TiIr2O6 (space group P2_1/c) was studied in r2SCAN meta-GGA, where its cell volume per atom equals 10.6 A^3/atom.

Within r2SCAN meta-GGA, YAl(BO3)2 (space group P6_3/m) is found to have a cell volume per atom of 9.8 A^3/atom.

Within r2SCAN meta-GGA, BaHfSnTe5 (space group C2/m) is found to have a cell volume per atom of 38.4 A^3/atom.

FeN (space group Cmcm) was studied in r2SCAN meta-GGA, where its cell volume per atom equals 11.7 A^3/atom. As measured, FeN (F-43m) has a volume of 9.99 Å³/atom (diffraction).

Ba2HfReN5 (space group Pbcn) was studied in r2SCAN meta-GGA, where its cell volume per atom equals 17.2 A^3/atom.

YZrAsS5 (space group P21) was studied in r2SCAN+rVV10, where its cell volume per atom equals 20.3 A^3/atom.

Y2In3N5 (space group Cmc2_1) was studied in r2SCAN meta-GGA, where its cell volume per atom equals 16.5 A^3/atom.

CoPd2ZrO6 (space group P-1) was studied in r2SCAN meta-GGA, where its cell volume per atom equals 11.3 A^3/atom.

Within r2SCAN meta-GGA, Tl2InTaS5 (space group I4/mmm) is found to have a cell volume per atom of 29.4 A^3/atom.

Within r2SCAN meta-GGA, MnAl2Sn (space group P4_2/mnm) is found to have a cell volume per atom of 18.2 A^3/atom.

SrHf2CoP4 (space group R3m) was studied in r2SCAN+rVV10, where its cell volume per atom equals 19.1 A^3/atom.

Within r2SCAN meta-GGA, Y2PtGe (space group P2_1/m) is found to have a cell volume per atom of 22.9 A^3/atom.

Within HSE06 hybrid DFT, La4CuTi2O11 (space group Amm2) is found to have a cell volume per atom of 14.7 A^3/atom.

Within r2SCAN meta-GGA, Sr2LaScO5 (space group C2) is found to have a cell volume per atom of 15.4 A^3/atom.

K8Ag2MoS8 (space group P2/c) was studied in r2SCAN meta-GGA, where its cell volume per atom equals 33.9 A^3/atom.

CuCo2FeO5 (space group P2_1/m) was studied in r2SCAN+U, where its cell volume per atom equals 9.7 A^3/atom.

Within r2SCAN+rVV10, Cu5InSe4 (space group P1) is found to have a cell volume per atom of 19.6 A^3/atom.

Within r2SCAN meta-GGA, Ca2FeO4 (space group Cmce) is found to have a cell volume per atom of 11.8 A^3/atom.

Within HSE06 hybrid DFT, CsRuO2 (space group I-42d) is found to have a cell volume per atom of 18.5 A^3/atom.

Within r2SCAN+rVV10, Sr2SnWO6 (space group R-3) is found to have a cell volume per atom of 13.8 A^3/atom.

Within r2SCAN meta-GGA, Ni3Ge2 (space group P-6m2) (non-spin-polarized) is found to have a cell volume per atom of 12.8 A^3/atom.

Within r2SCAN meta-GGA, Pt3Zn5Sn2 (space group P6_3mc) is found to have a cell volume per atom of 17.2 A^3/atom.

Within r2SCAN+rVV10, BaAgSb (space group P6_3/mmc) is found to have a cell volume per atom of 31.1 A^3/atom. In the lab, it shows a volume of 30.99 Å³/atom (diffraction).

Within rev-vdW-DF2, Sn2TeS2 (space group R-3m) is found to have a cell volume per atom of 25.7 A^3/atom.

Within r2SCAN meta-GGA, BaSrAu2As2 (space group Pnnm) is found to have a cell volume per atom of 26.2 A^3/atom.

Within r2SCAN+rVV10, ScHfC2N5 (space group Cmcm) is found to have a cell volume per atom of 10.6 A^3/atom.

Nb11MoSb4 (space group P-4m2) was studied in r2SCAN meta-GGA, where its cell volume per atom equals 18.2 A^3/atom.

Within r2SCAN+rVV10, ZnBe2Se3 (space group Pna21) is found to have a cell volume per atom of 18.7 A^3/atom.

Within r2SCAN+rVV10, Ga2SiS5 (space group Imm2) is found to have a cell volume per atom of 21.1 A^3/atom.

Within r2SCAN meta-GGA, Nb3CrMn2C (space group Fd-3m) is found to have a cell volume per atom of 14.2 A^3/atom.

Co2Te3 (space group R-3) was studied in r2SCAN+rVV10, where its cell volume per atom equals 20.7 A^3/atom.

Within r2SCAN+rVV10, ScMn3P3 (space group P21/m) is found to have a cell volume per atom of 14.6 A^3/atom.